Computed values

Within DFT-HSE06, Li<sub>2</sub>ZnSnS<sub>4</sub> [Pc, monoclinic] is found to have a calculated widest gap near the Fermi level of 3.417 eV and a calculated gap between filled and empty levels of 3.417 eV. In the lab, Li2ZnSnS4 (Pc) shows a band gap of 2.87 eV (powder, diffuse reflectance).
Sb substituting for Mn in Li2MnSnSe4 [I-4] (1 in 4) was studied in CAM-B3LYP, where its calculated widest gap near the Fermi level equals 1.766 eV, its calculated gap between filled and empty levels equals 0.000 eV and its largest spin moment on one atom equals 4.516 μB. Experimentally, undoped Li2MnSnSe4 (orthorhombic) has a band gap of 2.03 eV.
Within r2SCANh, a lead atom occupying a tin lattice site (Pb<sub>Sn</sub>) in HfSnPtS<sub>6</sub> [P3m1, trigonal] (1 in every 4 substituted) is found to have a calculated widest gap near the Fermi level of 0.850 eV and a calculated gap between filled and empty levels of 0.850 eV.
wurtzite-stannite Ag<sub>2</sub>HgSnS<sub>4</sub> was studied in r2SCANh, where its calculated widest gap near the Fermi level equals 1.012 eV and its calculated gap between filled and empty levels equals 1.012 eV. In the lab, Ag2HgSnS4 (Pmn21) shows a band gap of 1.32 eV (wurtzite-stannite).
A tellurium atom occupying a bromine lattice site (Te<sub>Br</sub>) (5-fold site) in Rb<sub>2</sub>HfClBr<sub>5</sub> [I4mm, tetragonal] (1 in every 20 substituted) was studied in DD-PBE0 (remark: doubtful: the cell's symmetry or starting geometry may have kept it from a lower structure), where its calculated widest gap near the Fermi level equals 2.843 eV and its calculated gap between filled and empty levels equals 2.843 eV.
A vanadium atom occupying a zinc lattice site in stannite-type Cu<sub>2</sub>ZnSiTe<sub>4</sub> (1 in every 5 substituted) was studied in DFT-r2SCAN, where its calculated widest gap near the Fermi level equals 0.353 eV. As measured, undoped Cu2ZnSiTe4 (tetragonal, I-42m) has a band gap of 1.47 eV.
Within DFT-HSE06, neutral antisite indium on the gadolinium sublattice (In<sub>Gd</sub>) in perovskite GdInO<sub>3</sub> (40 atoms per supercell) is found to have a calculated widest gap near the Fermi level of 3.647 eV, a calculated gap between filled and empty levels of 3.647 eV, a net spin moment of the cell of 49 μB and a largest spin moment on one atom of 6.932 μB.
The neutral sulfur vacancy (V<sub>S</sub>) (site 2 of 2) in HgZn<sub>5</sub>S<sub>4</sub>Te<sub>2</sub> [R3, rhombohedral] (24 atoms per supercell) was studied in DFT-HSE06, where its calculated widest gap near the Fermi level equals 1.676 eV and its calculated gap between filled and empty levels equals 1.676 eV.
ordered In<sub>0.6</sub>Al<sub>0.4</sub>Sb [Cm, monoclinic] was studied in DFT-PBEsol, where its calculated widest gap near the Fermi level equals 0.322 eV and its calculated gap between filled and empty levels equals 0.322 eV.
A tin atom occupying a silicon lattice site (Sn<sub>Si</sub>) in K<sub>2</sub>SiAs<sub>2</sub> [Ibam, orthorhombic] (1 in every 10 substituted) was studied in DSH+SOC, where its calculated widest gap near the Fermi level equals 2.171 eV and its calculated gap between filled and empty levels equals 2.171 eV.
Within DFT-HSE06, neutral antisite gallium on the phosphorus sublattice (Ga<sub>P</sub>) (next to 4 Al) in In<sub>2</sub>GaAl<sub>4</sub>P<sub>7</sub> [Imm2, orthorhombic] (28 atoms per supercell) (remark: doubtful: the moment doesn't fit the electron count, so bands are partly filled on this k-mesh) is found to have a calculated widest gap near the Fermi level of 0.585 eV, a calculated gap between filled and empty levels of 0.000 eV, a net spin moment of the cell of 1.5 μB and a largest spin moment on one atom of 0.273 μB.
The neutral indium vacancy (V<sub>In</sub>) (3-fold site) in InAlO<sub>3</sub> [R3, rhombohedral] (40 atoms per supercell) was studied in DFT-HSE06, where its calculated widest gap near the Fermi level equals 1.994 eV, its calculated gap between filled and empty levels equals 1.673 eV, its net spin moment of the cell equals 3 μB and its largest spin moment on one atom equals 0.689 μB.
Within DFT-r2SCAN, a sulfur atom occupying a selenium lattice site (S<sub>Se</sub>) (site 2 of 3) in ordered CdSe<sub>0.5</sub>Te<sub>0.5</sub> [Pmm2, orthorhombic] (1 in every 6 substituted) is found to have a calculated widest gap near the Fermi level of 0.941 eV and a calculated gap between filled and empty levels of 0.941 eV.
Within DFT-HSE06, a neutral hydrogen interstitial (H<sub>i</sub>) in ordered In<sub>0.375</sub>Ga<sub>0.25</sub>Al<sub>0.375</sub>N [Cmm2, orthorhombic] (32 atoms per supercell) is found to have a calculated widest gap near the Fermi level of 1.951 eV and a calculated gap between filled and empty levels of 0.000 eV.
A chlorine atom occupying a bromine lattice site (Cl<sub>Br</sub>) in a sheet of ZrS<sub>2</sub>Br<sub>2</sub> (3.57% Cl doping) was studied in DFT-r2SCAN, where its calculated widest gap near the Fermi level equals 1.876 eV and its calculated gap between filled and empty levels equals 1.876 eV.
The neutral magnesium self-interstitial (Mg<sub>i</sub>) in ordered MgSe<sub>0.5</sub>Te<sub>0.5</sub> [R-3m, rhombohedral] (52 atoms per supercell) was studied in DFT-HSE06 (remark: doubtful: the moment doesn't fit the electron count, so bands are partly filled on this k-mesh), where its calculated widest gap near the Fermi level equals 0.991 eV, its calculated gap between filled and empty levels equals 0.000 eV, its net spin moment of the cell equals 1 μB and its largest spin moment on one atom equals 0.048 μB.
A platinum atom occupying a molybdenum lattice site (Pt<sub>Mo</sub>) in layered hexagonal MgMoN<sub>2</sub> (1 in every 8 substituted) was studied in AK13, where its calculated widest gap near the Fermi level equals 0.247 eV and its calculated gap between filled and empty levels equals 0.000 eV.
Within DFT-HSE06, a rhodium atom occupying a silicon lattice site (Rh<sub>Si</sub>) in chalcopyrite CdSiAs<sub>2</sub> [I-42d, tetragonal] (1 in every 8 substituted) (remark: doubtful) is found to have a calculated widest gap near the Fermi level of 0.348 eV, a net spin moment of the cell of 0.998 μB and a largest spin moment on one atom of 0.422 μB. Experiment gives undoped CdSiAs2 (chalcopyrite, I-42d) a band gap of 1.55 eV (298 K, direct).
Sc<sub>6</sub>Cu<sub>2</sub>O [P2<sub>1</sub>/c, monoclinic] was studied in DFT-HSE06, where its calculated widest gap near the Fermi level equals 0.222 eV and its calculated gap between filled and empty levels equals 0.222 eV.
Within GW (G0W0@HSE06), layered LiNbO<sub>2</sub> (remark: doubtful) is found to have a calculated widest gap near the Fermi level of 2.656 eV.
Within DFT-HSE06, an atomically thin sheet of Hf<sub>2</sub>Ti<sub>2</sub>SnS<sub>10</sub> is found to have a calculated widest gap near the Fermi level of 1.486 eV and a calculated gap between filled and empty levels of 1.486 eV.
Within DFT-HSE06, a beryllium atom occupying a zinc lattice site (Be<sub>Zn</sub>) (site 3 of 3) in Zn<sub>3</sub>Mo<sub>2</sub>O<sub>9</sub> [P2<sub>1</sub>/m, monoclinic] (1 in every 6 substituted) is found to have a calculated widest gap near the Fermi level of 4.898 eV and a calculated gap between filled and empty levels of 4.898 eV.
Within HSE03, C-type Y<sub>2</sub>O<sub>3</sub> is found to have a calculated widest gap near the Fermi level of 5.410 eV and a calculated gap between filled and empty levels of 5.410 eV. Experimentally, it has a band gap of 5.6 eV (cubic).
A zinc atom occupying a mercury lattice site (Zn<sub>Hg</sub>) in AgHg<sub>2</sub>InS<sub>4</sub> [I-42m, tetragonal] (1 in every 8 substituted) was studied in r2SCAN0, where its calculated widest gap near the Fermi level equals 1.821 eV and its calculated gap between filled and empty levels equals 1.821 eV.